* monoclinic Tl3ScS3 [P2_1/m, #11]: r2SCAN+rVV10 mean atomic volume 26.1 Å³ per atom
* Sr0.486Ba0.514O2 [I4/mmm, #139], random substitutional alloy: r²SCAN mean atomic volume 15.5 Å³ per atom
* Ti0.359Zr0.641S2 [P-3m1], random alloy: r2SCAN+rVV10 mean atomic volume 21.6 Å³ per atom
* chalcopyrite zinc silicon arsenide: r²SCAN mean atomic volume 21.5 Å³ per atom
* Mo0.5Cr0.5P4 [C2/c], random alloy: r²SCAN mean atomic volume 15.8 Å³ per atom
* monoclinic cobalt dioxide (CoO2) [C2/m, #12]: r2SCAN+U+rVV10 mean atomic volume 9.9 Å³ per atom [measured: CoO2 (Cm): volume 10.12 Å³/atom (diffraction)]
* wolframite-type gallium tantalate: r²SCAN mean atomic volume 10.6 Å³ per atom
* Ti2V2O7 [P1, #1], random substitutional alloy: r2SCAN+U mean atomic volume 10.5 Å³ per atom
* cubic perovskite barium titanium oxide: r²SCAN mean atomic volume 12.7 Å³ per atom [measured: volume 13.61 Å³/atom (diffraction)]
* monoclinic NiIr3O6 [P2/m, #10]: r²SCAN mean atomic volume 11.0 Å³ per atom
* orthorhombic calcium titanium oxide [Pnma, #62]: r²SCAN mean atomic volume 11.1 Å³ per atom [measured: volume 11.17 Å³/atom (298 K, diffraction)]
* monoclinic antimony(III) phosphate (SbPO4) [P2_1/m, #11]: r2SCAN+rVV10 mean atomic volume 13.4 Å³ per atom
* YbCd [Pm-3m]: r²SCAN mean atomic volume 26.2 Å³ per atom
* Sc0.25Mg0.75Ni2Sn [Fm-3m, #225], random substitutional alloy: r²SCAN mean atomic volume 14.5 Å³ per atom
* CrWN2 [Amm2]: r²SCAN mean atomic volume 10.2 Å³ per atom
* G-La2Si2O7 [P21/c]: r²SCAN mean atomic volume 14.3 Å³ per atom [measured: La2Si2O7 (P-1): volume 13.17 Å³/atom (diffraction)]
* Zr5Pt1.5Ir1.5 [P6_3/mcm, #193], random substitutional alloy: r²SCAN mean atomic volume 19.6 Å³ per atom
* Ni0.733Ru0.267Al [Pm-3m, #221], random substitutional alloy: r²SCAN mean atomic volume 12.2 Å³ per atom
* Sn0.875Mn0.125S [Pnma, #62], random substitutional alloy: r2SCAN+rVV10 mean atomic volume 23.9 Å³ per atom
* cubic barium magnesium rhenium oxide (Ba2MgReO6) [Fm-3m, #225]: r²SCAN mean atomic volume 13.2 Å³ per atom [measured: volume 13.21 Å³/atom (diffraction)]
* Ga0.1Sc0.9TaO4 [P2/c], random alloy: r²SCAN mean atomic volume 11.5 Å³ per atom
* rhombohedral Sc3MoO6 [R-3, #148]: r2SCAN+U mean atomic volume 12.1 Å³ per atom
* LiNbO3-type magnesium metatitanate: r²SCAN mean atomic volume 10.2 Å³ per atom [measured: MgTiO3 (R-3): volume 10.26 Å³/atom (diffraction)]
* Mn0.25Zr0.75Pt3 [Pm-3m, #221], random substitutional alloy: r²SCAN mean atomic volume 16.0 Å³ per atom
* hexagonal delafossite copper scandium oxide: r²SCAN mean atomic volume 12.7 Å³ per atom [measured: volume 12.79 Å³/atom (250 K, diffraction)]
* calcium-ferrite-type CaGa2O4 [Pnma]: r²SCAN mean atomic volume 10.3 Å³ per atom [measured: CaGa2O4 (P21/c): volume 13.29 Å³/atom (diffraction)]
* Nb0.25Gd0.75B2 [P6/mmm, #191], random substitutional alloy: r²SCAN mean atomic volume 11.5 Å³ per atom
* WS1.879Te0.121 [R3m], random alloy: r2SCAN+rVV10 mean atomic volume 18.7 Å³ per atom
* Sr2CaO3 [P-3m1]: r²SCAN mean atomic volume 16.0 Å³ per atom
* RuAl0.5Sc0.5 [Pm-3m], random alloy: r²SCAN mean atomic volume 14.8 Å³ per atom
* W0.5Nb0.5 [Im-3m, #229], random substitutional alloy: r²SCAN mean atomic volume 16.8 Å³ per atom
* GdTi0.75Ga0.25O3 [Pnma, #62], random substitutional alloy: r2SCAN+U mean atomic volume 11.7 Å³ per atom